## ordered Ti0.5Zr0.5SeTe in C2/m
rVV10 results
E_f: -0.96 eV per atom

## Ti2Hf2O7 in C2/m, on the lattice of Lu2Hf2O7
MGGAC results
magnetic moment: 0.18 μB per atom

## ordered Ba0.5Sr0.5SO4 in P-3m1
LDA results
remark: doubtful
harmonic mean of the directional hole effective masses: 2.250 mₑ

## intermetallic Zr2PdZn in Fm-3m
LDA results
DOS near EF (about ±0.2 eV): 1.374 states/eV per atom
avg. Fermi velocity vF: 2.770 10⁵ m/s

## VNbCN in C2/m, at 9 GPa
PET-MAD-S 1.6 (machine-learned potential) results
V/N: 9.8 Å^3/atom

## strontium indium tin oxide SrIn2SnO6 in R-3
SevenNet-l3i5 (machine-learned potential) results
c44: 24.76 GPa
ν_VRH: 0.283
polycrystalline longitudinal sound velocity: 4.976 km/s
transverse elastic wave velocity in the polycrystal: 2.736 km/s
Debye characteristic temperature from elastic data: 358.9 K

## intermetallic MoNi2Ga in P4/mmm
r2SCAN results
V/N: 12.4 Å^3/atom

## scandium indium tin selenide Sc3In3SnSe8 in R-3m
optB88-vdW results
DOS near EF (about ±0.4 eV): 0.211 states/eV per atom

## vanadium gallium boride V2GaB in P63/mmc
r2SCAN results
DOS near EF (about ±0.2 eV): 0.343 states/eV per atom

## VClBr3 in Pmn21, at 2 GPa
mBEEF results
calculated bandgap energy: 0.00 eV

## Rh4Ir2In2BC in I4/mmm, on the lattice of Rh4Ni2In2BC
PBEsol results
DOS near EF (about ±0.2 eV): 0.466 states/eV per atom

## CdHg4Se3Te2 in Cm
Stillinger-Weber (force field) results
V/N: 30.3 Å^3/atom

## BiSbTe3, 2D sheet, +1% uniaxial strain along a shortest lattice vector
PBEsol+D3(BJ) results
EA: 4.43 eV

## Fe3SiO in Cmcm
PBEsol results
V/N: 10.2 Å^3/atom

## chalcopyrite CuBSe2 in I-42d, +1% biaxial strain in the (100) plane
LDA results
median of the optical transition energies: 4.511 eV
strain-induced change in total energy: 1.483 meV/atom
mean in-plane stress σ∥ (positive = tensile): 1.528 GPa

## C2H6N10O2 in P-1
HSE06+D3 results
calculated bandgap energy: 4.70 eV

## FeC6Ge2N6 in P-3
rev-vdW-DF2 results
remark: doubtful: the cell's symmetry or starting geometry may have kept it from a lower structure
calculated bandgap energy: 3.57 eV

## ordered In0.5Al0.5Se in R-3m
SevenNet-0 (machine-learned potential) results
incompressibility: 41 GPa

## C5H7I2N5 in Pnma
r²SCAN+D3(BJ)+SOC results
effective mass of electrons: 2.82 mₑ

## intermetallic RuCu7 in Fm-3m
PET-OMat-S (machine-learned potential) results
incompressibility: 154 GPa

## chalcopyrite CuAlSe2 in I-42d, +1.5% biaxial strain in the (100) plane
MS-B86bl results
effective mass of electrons: 0.14 mₑ

## nickel antimonide Ni3Sb in Pm-3m
vdW-DF-cx results
DOS near EF (about ±0.2 eV): 0.934 states/eV per atom
avg. Fermi velocity vF: 2.621 10⁵ m/s
Voigt–Reuss–Hill shear modulus: 74.02 GPa
Young's modulus (Voigt–Reuss–Hill average): 196.9 GPa
c11: 277.2 GPa
c12: 150.7 GPa

## brookite TiO2 in Pbca
r2SCAN results
effective mass of electrons: 1.35 mₑ
experimental value: TiO2 (anatase, I41/amd): electron mass = 1 m_e (single crystal)

## intermetallic Pd3Al in P63/mmc
MACE-MPA-0 (machine-learned potential) results
lowest zone-centre optic mode frequency (negative when imaginary): -53.65 cm-1

## hafnium zirconium vanadium telluride HfZrVTe6 in Cm, spins alternating (001) planes
rVV10 results
V/N: 29.9 Å^3/atom

## BaMgLaTaO6 in F-43m
B1WC results
calculated bandgap energy: 5.00 eV

## ordered MgGe0.5Si0.5P2 in I-4
SCAN+rVV10 results
E_f: -0.45 eV per atom

## SrGeBr6 in Fm-3m
PBEsol results
V/N: 40.8 Å^3/atom

## intermetallic Mg2Ga in C2/m
r2SCAN results
V/N: 20.1 Å^3/atom
experimental value: Mg2Ga (P-62c): volume = 20.15 Å³/atom (diffraction)

## ordered In0.5Al1.5NSb in Cmm2
PET-OMAD-S (machine-learned potential) results
remark: without LO-TO splitting
highest Γ-point phonon frequency: 701 cm-1

## lead mercury zinc telluride Pb2Hg2ZnTe5 in I-4m2
HSE06 results
calculated lowest direct band-gap energy E_dir: 1.248 eV

## indium zinc vanadium fluoride InZnVF6 in P312, spins ferromagnetic
HSE06 results
max. atomic spin moment ms: 1.906 Bohr magnetons